cesium silver iodide Cs3Ag2I (#123), -1.5% strain applied along the [100] axis | HSE06 | calculated bandgap energy: 0.4 eV
Pb3H4Br2 (#164) | HSE06 | calculated bandgap energy: 0.8 eV
calcium scandium oxide CaSc2O4 (#62), shear strain of +5.4% between the [100] and [010] directions | HSE06 | calculated bandgap energy: 5.2 eV
zincblende CdTe, shear strain of +4.5% between the [001] and [110] directions | HSE06 | calculated bandgap energy: 1.4 eV; vs experiment: unstrained CdTe (F-43m): band gap 1.51 eV (single crystal, 300 K, optical absorption)
intermetallic SrHg5Bi4 (#164) | HSE06 | calculated bandgap energy: 0.0 eV
magnesium scandium germanide MgSc2Ge2 (#127), shear strain of +1.5% between the [001] and [110] directions | r2SCAN | calculated bandgap energy: 0.0 eV
calcium scandium silver sulfide Ca2ScAgS4 (#10), under uniaxial strain of +2.4% in the [100] direction, other dimensions fixed | GLLB-SC | calculated bandgap energy: 2.1 eV
intermetallic TaIr2 (#227), with the lattice vectors of TaCo2 | vdW-DF-cx | calculated bandgap energy: 0.0 eV
tungsten oxide WO3 (#221) | SCAN | calculated bandgap energy: 1.0 eV; vs experiment: WO3 (P21/c): band gap 2.75 eV (crystalline)
cesium indium bromide Cs2InBr5 (#123) | HSE06 | calculated bandgap energy: 3.1 eV
Sc3Fe2RuSi3 (Amm2), -3.6% biaxial strain in the (001) plane | OFR2 | calculated bandgap energy: 0.0 eV
NiAgPd2In2 (P3m1), +2% biaxial strain in the (11-20) plane | HISS | calculated bandgap energy: 0.0 eV
Mg4P2ClI (#166) | PBEsol | calculated bandgap energy: 1.0 eV
MoGa (I41/amd) | PBEsol+DMFT | calculated bandgap energy: 0.0 eV
intermetallic RhAu4 (#71) | r2SCAN+rVV10 | calculated bandgap energy: 0.0 eV
InSb5Te9 (#156) | rVV10 | calculated bandgap energy: 0.0 eV
C2H6Cl5TaSe (#36) | HSE06+D3(BJ) | calculated bandgap energy: 3.2 eV
Sc2In3AlN6 (P3m1), +3.6% biaxial strain in the (0001) plane | r2SCAN | calculated bandgap energy: 1.5 eV
α-N (Pa-3), started as P213 | rev-vdW-DF2 | calculated bandgap energy: 7.2 eV; vs experiment: N2 (Pa-3): optical gap 8.5 eV (film, 6 K, VUV absorption)
YBa4AsO8 (#65) | HSE06 | calculated bandgap energy: 4.8 eV
cesium cerium chloride Cs2CeCl6 (#225) | r2SCAN | calculated bandgap energy: 2.0 eV
delta′-Ti2N, under uniaxial strain of +2.4% in the [001] direction, other dimensions fixed | WC | calculated bandgap energy: 0.0 eV
lithium iridium sulfide LiIrS2 (#164) | GW (G₀W₀@HSE06) | calculated bandgap energy: 2.3 eV
copper gold aluminum selenide CuAuAl2Se4 (#82), pressurized to 4 GPa | LMBJ | calculated bandgap energy: 1.6 eV